According to HSE06, In4Ga2AlAs7 (space group C2) (+1.6% biaxial strain in the (001) plane) has a computed E_gap of 0.69 eV.

According to rev-vdW-DF2, PbLi4P2 (space group Cmmm) (on the lattice of CaLi4P2) has a computed E_gap of 0.00 eV.

According to HISS, blue gold (AuIn2) (+0.75% uniaxial strain along [111]) has a computed E_gap of 0.00 eV. As measured, unstrained AuIn2 (Fm-3m) has a band gap of 0 eV (a metal, no gap).

At the HISS+SOC level, Y3Sc3B2N8 (space group R3m) shows a computed E_gap of 1.33 eV.

At the HSE06 level, Zn5CdS2Se4 (space group P1) shows a computed E_gap of 2.48 eV.

At the HSE06 level, NaScAg2Cl6 (space group R3) (at 6 GPa) shows a computed E_gap of 4.58 eV.

At the rMS-RPBEl level, Hg2ZnO3 (space group Cmc21) shows a computed E_gap of 0.00 eV.

According to r2SCAN, BaCa5O6 (space group C2/m) (-1.5% biaxial strain in the (001) plane) has a computed E_gap of 3.67 eV.

According to rVV10, NbWS3Se (space group P3m1) has a computed E_gap of 0.00 eV.

At the HSE06 level, Cd5ZnSSe5 (space group P3m1) shows a computed E_gap of 1.57 eV.

According to PBEsol, SrNi2Ge2 (space group I4/mmm) has a computed E_gap of 0.00 eV. Measurements on it find a band gap of 0 eV (ThCr2Si2 type, a metal, no gap).

At the DD-PBE0 level, cubic lead scandium niobate (remark: doubtful: the step to a band edge, which was taken from another method's bands, may not hold here) shows a computed E_gap of 3.86 eV. In experiments on Pb2ScNbO6 (alloy, Pm-3m), the band gap is 3.2 eV (optical absorption edge).

According to r2SCAN, Lu5Se4S (space group I4/mmm) has a computed E_gap of 0.00 eV.

According to r2SCAN, CoNi3Cu2 (space group P3m1) (+2.4% uniaxial strain along [11-20]) has a computed E_gap of 0.00 eV.

At the HSE06 level, Y3TaO7 (space group Cmcm) (+4.5% shear strain between [001] and [100]) shows a computed E_gap of 5.05 eV.

At the r2SCAN level, Ca2MnI6 (space group P-31m) (at 1 GPa) shows a computed E_gap of 2.76 eV.

At the r2SCAN+D3(BJ) level, K2SI3Br3 (space group Fmm2) shows a computed E_gap of 0.95 eV.

According to PBEsol, Sr3Ga2As4 (space group C2/c) (+1.6% biaxial strain in the (100) plane, other dimensions held) has a computed E_gap of 0.65 eV.

According to DD-PBE0, KHCl2 (space group I4/mcm) has a computed E_gap of 8.79 eV.

According to HSE12s, IrPt2Cu3 (space group Pmmm) has a computed E_gap of 0.00 eV.

At the HSE06+D3(BJ) level, CH7F5N6O2S (space group P-1) (at 2 GPa) shows a computed E_gap of 4.82 eV.

At the SCAN level, Au2CdGeSe4 (space group Amm2) shows a computed E_gap of 0.00 eV.

According to HSE06, Ti3Ga3Al2 (space group Pmmm) has a computed E_gap of 0.00 eV.

According to sX-LDA, LiNbCoAl (space group F-43m) has a computed E_gap of 0.50 eV.